Computed values

r2SCAN meta-GGA predicts that Ba4PCl5 (space group Immm) has a ρ of 3.489 g/cm3, a mean nearest-neighbour (NN) spacing of 3.125 Å, an a of 4.775 Å, a unit cell dimension b of 8.571 Å, a c-axis lattice parameter of 17.62 Å and a mean distance d_avg of the 6 nearest atoms from the P site of 3.224 Å.

HSE06 hybrid DFT gives AuBiO2 (space group C2/m) a ρ of 9.831 g/cm3, a mean nearest-neighbour (NN) spacing of 2.041 Å, an a of 12.16 Å, a unit cell dimension b of 3.602 Å, a c-axis lattice parameter of 6.850 Å and a lattice parameter β (conventional cell) of 99.54 degrees.

r2SCAN meta-GGA predicts that C15 TiCr2 (+3% biaxial strain in the (001) plane) has a ρ of 6.192 g/cm3, a mean nearest-neighbour (NN) spacing of 2.529 Å, a d_min(Cr–first shell) of 2.410 Å, a maximum first-shell bond length around chromium of 2.485 Å and a strain perpendicular to the (001) plane of -3.315 %.

DFT (PBEsol) predicts that FeAs2 (space group Pnnm) has a ρ of 7.764 g/cm3, a mean nearest-neighbour (NN) spacing of 2.327 Å, an a of 5.244 Å, a unit cell dimension b of 5.907 Å, a c-axis lattice parameter of 2.841 Å and a mean distance d_avg of the 6 nearest atoms from the Fe site of 2.343 Å. In the lab, it shows a density of 7.4 g/cm³ (loellingite) and a = 5.3, b = 5.984, c = 2.882 Å (diffraction, on the paper's own axes).

r2SCAN meta-GGA gives GaSbO4 (space group P21/c) a ρ of 6.536 g/cm3, a mean nearest-neighbour (NN) spacing of 1.967 Å, an a of 5.515 Å, a unit cell dimension b of 4.626 Å, a c-axis lattice parameter of 5.553 Å and a lattice parameter β (conventional cell) of 113.6 degrees. Experiment gives GaSbO4 (rutile, P42/mnm) a density of 6.54 g/cm³.

r2SCAN meta-GGA predicts that ordered Mg0.5Cd0.5Se0.75Te0.25 (space group Cm, no. 8) has a ρ of 5.682 g/cm3, a mean nearest-neighbour (NN) spacing of 2.756 Å, an a of 13.39 Å, a unit cell dimension b of 4.034 Å, a c-axis lattice parameter of 7.016 Å and a lattice parameter β (conventional cell) of 100.4 degrees.

r2SCAN meta-GGA predicts that Ra2YMoO6 (space group Fm-3m) (+0.75% biaxial strain in the (001) plane) has a ρ of 7.913 g/cm3, a mean nearest-neighbour (NN) spacing of 2.212 Å, a d_min(Ra–first shell) of 3.005 Å, a maximum first-shell bond length around radium of 3.022 Å and a strain perpendicular to the (001) plane of -0.429 %.

r2SCAN meta-GGA predicts that CaAuO2 (space group C2/m, no. 12) has a ρ of 7.910 g/cm3, a mean nearest-neighbour (NN) spacing of 2.138 Å, an a of 6.852 Å, a unit cell dimension b of 9.562 Å, a c-axis lattice parameter of 3.448 Å and a lattice parameter β (conventional cell) of 90.14 degrees.